Simulation summary

PET-OMat-S+D3(BJ) (machine-learned potential) run on cubic perovskite AlBiO3 (space group Pm-3m) finished: volume = 10.6 Å3/atom
PET-OMat-S (machine-learned potential) run on Sc2GaAlN4 (space group Cm) finished: formation enthalpy = -1.23 eV atom⁻¹
MS2 run on W2Ta (space group Fmmm) finished: theoretical E_g = 0.00 eV
DFT-PBEsol run on MoRu2Al (space group Fm-3m) finished: cell length a = 6.055 Å, density ρ = 9.724 g/cm^3, average nearest-neighbor distance = 2.622 Å, shortest bond length from Ru to its first coordination sphere = 2.622 Å, longest Ru–neighbour distance in the first coordination sphere = 2.622 Å
PBE+D3(BJ) run on cadmium monosulfide (CdS) (space group P-6m2) finished: volume = 20.6 Å3/atom; vs observed: CdS (F-43m): volume = 24.81 Å³/atom (diffraction)
MACE-MPA-0 (machine-learned potential) run on Li4Au2GaPb (space group R3m) finished: c44 = 19.97 GPa
DFT-r2SCAN run on SrCo2ZrO6 (space group P4/mmm) (remark: doubtful) finished: DOS near E_F (about ±0.2 eV) = 0.131 states/eV per atom
DFT-r2SCAN run on InAlAsP (space group P3m1) finished: volume = 24.3 Å3/atom
PBE+D3(BJ) run on InGa3TeSe3 (space group P3m1), -1.5% biaxial strain parallel to (0001) finished: strain energy = 3.857 meV per atom, average in-plane stress (tensile positive) = -1.498 GPa
DFT-PBEsol run on MnPtNi2 (space group R-3m) (remark: not the ground state) finished: formation enthalpy = 0.04 eV atom⁻¹
DFT-PBEsol run on ZrTi3Si4 (space group Pm) finished: shortest bond length from Si to its first coordination sphere = 2.392 Å, longest Si–neighbour distance in the first coordination sphere = 2.877 Å
DFT-PBE run on Ti3Pt3GeSi2 (space group P-6), +2.25% shear deformation between [1-100] and [0001] finished: average nearest-neighbor distance = 2.515 Å, shortest bond length from Ge to its first coordination sphere = 2.506 Å, longest Ge–neighbour distance in the first coordination sphere = 2.770 Å
PET-OMat-S (machine-learned potential) run on Ni4InGe (space group P-6m2) (remark: without LO-TO splitting) finished: highest-frequency Γ mode without LO–TO splitting = 287 cm-1
DFT-PBE run on zinc telluride (ZnTe) finished: VRH Poisson's ratio = 0.285, longitudinal sound speed in the polycrystalline material = 3.706 km s⁻¹, transverse elastic wave velocity in the polycrystal = 2.032 km s⁻¹, elastic-constant Debye temperature T_D = 218.4 K; vs observed: Poisson's ratio = 0.31, longitudinal speed of sound = 3.8 km/s (298 K), Debye temperature = 220 K
DFT-PBEsol run on hexagonal-diamond germanium (space group P63/mmc) finished: isotropic shear modulus μ (Hill approximation) = 47.15 GPa, E_Hill = 114.1 GPa, c11 = 135.4 GPa, c12 = 36.50 GPa, c13 = 23.56 GPa, c33 = 153.0 GPa; vs observed: Ge (Fd-3m): shear modulus = 56.46 GPa, Young's modulus = 132 GPa
DFT-PBEsol run on rock-salt lead monotelluride finished: volume = 33.2 Å3/atom; vs observed: volume = 33.73 Å³/atom (diffraction)
DFT-PBE run on HfTaNbN3 (space group Imm2) finished: cell length a = 3.129 Å, lattice constant b = 4.434 Å, c = 9.639 Å, density ρ = 12.28 g/cm^3, average nearest-neighbor distance = 2.196 Å, shortest bond length from N to its first coordination sphere = 2.172 Å
DFT-PBEsol run on GeMoS3 (space group P21/m) finished: density ρ = 4.881 g/cm^3, average nearest-neighbor distance = 2.393 Å, cell length a = 6.371 Å, lattice constant b = 3.293 Å, c = 8.876 Å, β angle of the conventional unit cell = 104.6 degrees
PET-MAD-S 1.6 (machine-learned potential) run on CdZnSe2 (space group P3m1), under uniaxial strain of +1.5% in the [0001] direction finished: volume = 25.9 Å3/atom
GW (G0W0 from LDA) run on InAlPSb (space group Pmm2) finished: theoretical E_g^dir = 0.515 eV
MACE-MPA-0 (machine-learned potential) run on MgSiO3 (space group R3c), +1.2% biaxial strain in the (0001) plane finished: strain energy = 4.144 meV per atom, average in-plane stress (tensile positive) = 6.288 GPa
DFT-PBEsol run on iron palladium (FePd) (space group R-3m), -1% biaxial strain parallel to (0001) finished: DOS near E_F (about ±0.2 eV) = 0.801 states/eV per atom, mean Fermi velocity ⟨v_F⟩ = 4.019 10⁵ m/s, spin polarization around the Fermi energy = -64.59 %, maximum local spin moment = 2.823 Bohr magnetons, strain energy = 3.215 meV per atom, average in-plane stress (tensile positive) = -3.787 GPa; vs observed: unstrained FePd (CuAuI type, P4/mmm): ordered moment = 2.85 μB (for Fe)
GFN1-xTB (tight binding) run on SiSn (space group Imm2), -1% uniaxial strain along [100] finished: strain energy = 0.662 meV per atom, longitudinal stress in uniaxial tension (+) or compression (−) = -0.761 GPa
DFT-PBEsol run on platinum diarsenide (PtAs2) (space group C2/c) (remark: doubtful) finished: direction-averaged hole mass m_h (harmonic mean) = 0.962 mₑ